Simulation summary

formula, symmetry, measured, functional, remark, enthalpy of formation [eV per atom]
Ce2O2S, P-3m1, "formation enthalpy -430 kcal/mol, or -3.73 eV/atom (298 K)", HSE06, -, -3.58
Os3RuSe8, R-3, -, LDA, doubtful: it includes the strain energy of another functional's geometry, -0.32
PtGe₄S₂Se₃, "R3m, no. 160", -, PBEsol, -, -0.18
ZnCo₂In, "P4/mmm, no. 123", -, HSE06, -, 0.37
V6GeAs, Pm-3, -, rVV10, doubtful: it includes the strain energy of another functional's geometry, -0.30
Ag₃Mg₂BiO₆, "C2/m, no. 12", -, r²SCAN, -, -1.39
Sc₄PAsSb₂, "P2/m, no. 10", -, vdW-DF-cx, -, -1.25
SrAgSi, "P6₃/mmc, no. 194", -, HSE06, -, -0.28
CsHF₂, "R-3m, no. 166", "CsHF2 (I4/mcm): formation enthalpy -923.9 kJ/mol (298.15 K, evaluated thermochemical table)", SevenNet-l3i5 (machine-learned potential), -, -2.30
Sn₃Ge₃Si₄, "R3m, no. 160", -, PBEsol, -, 0.10
Mg2CoZn2Cd, C2/m, -, HSE06, -, -0.10
CaVB₄, "P6/mmm, no. 191", -, r2SCAN+rVV10, -, -0.54
Cu2InGaTe2Se2, P1, -, PET-OMAD-S (machine-learned potential), -, -0.31
MgNiTh₂N₄, "Pmm2, no. 25", -, MACE-MPA-0 (machine-learned potential), doubtful: it relaxed to a cell whose proportions differ from the given one's by over 8%, -1.01
BaHfSiO₅, "C2/c, no. 15", -, MACE-MPA-0 (machine-learned potential), -, -3.32
Cd₂Hg₂SeSTe₂, "Pm, no. 6", -, BEEF-vdW, -, -0.27